First-principles data

r2SCAN+SOC run on 6R-TaSe2 (R3m, no. 160) finished: near-Fermi-level density of states (DOS, window half-width ≈ 0.4 eV) = 0.526 states/eV per atom
HSE06 run on (0 1 0)-oriented Zn5PtY6 surface (Cmmm, no. 65), thickness t = 7.4 Å finished: work function φ = 3.6 eV
r2SCAN run on Fr2NbBr6 (Fm-3m), (110) surface, 7.6 Å film finished: mean nearest-neighbour distance = 2.840 Å, distance between the top and bottom atomic planes of the slab = 7.367 Å, minimum interatomic distance = 2.545 Å
r2SCAN run on Al3Ga3Y2 (R-3m, no. 166), neutral antisite Y on the Al sublattice, supercell size: 32 atoms, reference: pure elements finished: E_f = 0.8 eV
PBEsol+D3 run on MgSrSe2 (R-3m, no. 166) finished: lowest Γ-point phonon frequency excluding acoustic modes (imaginary reported as negative) = 122.0 cm^-1
r2SCAN+SOC run on (1 1 0)-oriented Nb4Ta3 surface (I4/mmm, no. 139), thickness t = 9.3 Å finished: work function φ = 4.7 eV
HSE06 run on ZrAsS (Immm), (100) surface, 8.9 Å film finished: near-Fermi-level density of states (DOS, window half-width ≈ 0.2 eV) = 0.100 states/eV per atom
PBEsol run on (0 1 0)-oriented NiPd5GeSi2 surface (Amm2, no. 38), thickness t = 16.9 Å finished: work function φ = 4.8 eV
r2SCAN run on TiHfSSe3, neutral vacant S site in a sheet, 36 atoms/cell finished: work function φ = 5.1 eV
LDA run on (0 0 1)-oriented K2NiF4-type CrSr2O4 surface, thickness t = 6.3 Å finished: near-Fermi-level density of states (DOS, window half-width ≈ 0.2 eV) = 0.444 states/eV per atom, spin polarization near E_F = 88.19 %, maximum local spin moment = 1.581 μ_B
MS0 run on Sn3Cu10 (P6_3/m, no. 176), Au incorporated on the Cu sublattice (site 2 of 4), sublattice concentration 1/20 (remark: doubtful: it includes the strain energy of another functional's geometry) finished: ΔE_sub = -0.1 eV
MACE-MPA-0 (machine-learned potential) run on Pt5Mn3 (P2/m, no. 10), neutral vacant Mn site (next to 2 Mn and 10 Pt), 32-site supercell, μ_Mn at the Mn-rich limit finished: E_f = 1.9 eV
PET-OMAD-S (machine-learned potential) run on (1 0 0)-oriented MoW4Nb surface (C2/m, no. 12), thickness t = 3.9 Å finished: surface formation energy = 3.5 J m⁻²
HISS run on palmierite-type V2Ba3O8 finished: theoretical maximum bandgap in the neighbourhood of the Fermi energy = 6.338 eV, theoretical HOMO-LUMO gap = 6.338 eV; vs experiment: optical gap = 4.0 eV (rhombohedral, fundamental absorption boundary, optical absorption)
PBEsol run on Al4Ag2Ni (I4mm, no. 107) finished: lowest Γ-point phonon frequency excluding acoustic modes (imaginary reported as negative) = 22.91 cm^-1
r2SCAN run on Zn5Sc4Sr (P4/mmm, no. 123) finished: V/N = 20 A^3/atom
HSE06 run on (1 1 0)-oriented Ga4Ca3Si2 surface (C2/m, no. 12), thickness t = 7.8 Å finished: near-Fermi-level density of states (DOS, window half-width ≈ 0.2 eV) = 0.383 states/eV per atom
v2-sregTM run on (0 0 1)-oriented In2Sc4O surface (I4/mmm, no. 139), thickness t = 15.1 Å finished: work function φ = 3.6 eV
PBEsol run on (11-20)-oriented Hf6CN2 surface (P-31m, no. 162), thickness t = 5.6 Å finished: theoretical bandgap = 0.0 eV
r2SCAN+rVV10 run on Cs2PbCl2At2 (I4/mmm), neutral H interstitial, 35-atom cell, from the pure elements (remark: doubtful: it includes the strain energy of another functional's geometry) finished: E_f = 2.1 eV
WC run on CuRuSr2O6 (R3, no. 146) finished: total magnetic moment per atom = 0.1 μB/atom
r2SCAN+rVV10 run on orthorhombic gersdorffite (NiAsS), (1 0 0)-oriented surface, thickness t = 11.2 Å finished: near-Fermi-level density of states (DOS, window half-width ≈ 0.2 eV) = 0.452 states/eV per atom
r2SCAN+rVV10 run on (1 0 0)-oriented SnNi3 surface (I4/mmm, no. 139), thickness t = 7.5 Å finished: theoretical bandgap = 0.0 eV; vs experiment: bulk SnNi3 (P63/mmc): band gap = 0 eV (a metal, no gap)
PBEsol run on (11-20)-oriented Cu3Ni2Pt surface (P-6m2, no. 187), thickness t = 3.9 Å finished: surface formation energy = 2.2 J m⁻²
r2SCAN run on Na3Ba2CaSb2Bi (Amm2, no. 38) finished: electron effective mass = 0.35 m_e
OFR2 run on Au5Ag3Li3 (Cm, no. 8) (remark: doubtful: it includes the strain energy of another functional's geometry) finished: formation energy from the elements = -0.3 eV atom⁻¹
PBEsol run on InPd3Ba2 (R-3m, no. 166), neutral antisite In on the Ba sublattice, 24 atoms/cell finished: near-Fermi-level density of states (DOS, window half-width ≈ 0.4 eV) = 0.484 states/eV per atom
PBEsol run on Cu4AgCo (P4mm, no. 99) finished: theoretical bandgap = 0.0 eV
PBEsol run on VGaMn3Se8 (R3m, no. 160), neutral vacant Se site (next to 1 Ga, 2 Mn and 1 V), supercell size: 26 atoms, reference: pure elements (remark: doubtful) finished: E_f = 2.0 eV
MS-PBEl run on Hf3Ir2RhAl3 (P-62m), (10-10) surface, 18.6 Å film finished: theoretical bandgap = 0.0 eV
vdW-DF-cx run on ZnHg4SeTe4 (P1) (remark: doubtful: it includes the strain energy of another functional's geometry) finished: excess enthalpy over a mechanical mixture of I-4 Zn5SeTe4 and I-4 Hg5SeTe4 = -4.729 meV per atom
revTPSS run on (10-10)-oriented Mo3CsTe3 surface (P6_3/m, no. 176), thickness t = 8.7 Å (remark: doubtful) finished: work function φ = 2.8 eV